Simulation summary

formula; space group; system; theory; calculated band gap [eV]; experimental value
NbCuO₃; C2/m, #12; -; r²SCANh; 2.00; band gap 2.0 eV (approximate value)
MgZnSc4O8; R3m; -; HSE06; 5.74; -
SrLiP; P6̄m2, #187; +1.2% (112̄0) biaxial strain; LDA; 0.66; -
Ga₂Se₂Te; I4₁md, #109; -; HSE06; 2.64; -
zircon-type ZrSiO₄; -; -; HSE06; 6.42; band gap 7.1 eV (estimate from synchrotron-excited luminescence spectra)
Pt₂Ge; I4/mmm, #139; in the unit cell of Pt₂Si; LAK; 0.00; -
HgAg₂SiS₄; I4̄2m, #121; -; r²SCAN; 0.81; -
double perovskite strontium aluminum tantalate; Fm3̄m, #225; +2.4% uniaxial deformation along [001]; HSE06; 5.16; -
La2CuSi3; P-6m2; -; LDA; 0.00; -
GaInP₂; Cmmm, #65; -; DD-r²SCANH+SOC; 1.90; GaInP2 (alloy, F-43m): band gap 1.9 eV (295 K)
Zn₃MgS₄; P4̄m2, #115; in the unit cell of CdZn₃S₄; GW (G₀W₀@r²SCAN); 3.79; Zn0.75Mg0.25S (alloy, P63mc): band gap 3.95 eV (film, 300 K, optical transmission)
SnMg₄Se₂Te₃; R3m, #160; -; LAK; 0.21; -
RuIrAu2; I-4m2; -; r²SCAN+SOC; 0.00; -
AgSr₂O₂Cl; R3̄m, #166; -; GW (G₀W₀@r²SCAN); 4.64; -
GaPtSrBa; R3m, #160; under 2 GPa; HSE06; 0.00; -
Rb₃O₄F; I4/mmm, #139; -; MS-B86bl; 0.00; -